Calculated properties

Q: What does HSE06 hybrid DFT give for BaSrCa₂P₂O (I4mm) (-0.5% uniaxial strain parallel to [001])?
A: The strain averaged over the two transverse directions is 0.089 %.

Task: estimate the r2SCAN meta-GGA result for HfAuAgZn (F-43m) (on the lattice of HfAuCuZn).
Answer: nearest-neighbor distance averaged over all atoms 2.750 Å and mean bond length between the Ag site and its 8 nearest neighbours 2.750 Å

Task: estimate the DFT (PBEsol) result for Pd₂PtSn (P4/mmm) ((001)-plane biaxial strain: -1.5%).
Answer: computed band gap E_g 0.00 eV

Q: What does r2SCAN-L give for Zn2GaNO2 (Cmc21)?
A: The mean atomic volume is 11.9 Å^3/atom.

Q: What does DFT (PBEsol) give for ordered Hg₀.₂₅Zn₀.₇₅Se (R3m)?
A: The min. optical phonon freq. at Γ (imag. as negative) is 23.83 cm-1.

Task: estimate the MACE-MPA-0 (machine-learned potential) result for SrCdO₂ (P3₁21).
Answer: mean atomic volume 18.7 Å^3/atom

Q: What does DFT-LDA give for NbPt₃ (P4/mmm)?
A: The mean atomic volume is 15.1 Å^3/atom.
Measurements on NbPt3 (P21/m) find a volume of 15.35 Å³/atom (diffraction).

Task: estimate the PET-OMAD-S (machine-learned potential) result for Ag₃CuAl₄ (P4/mmm).
Answer: formation energy from the elements -0.07 eV per atom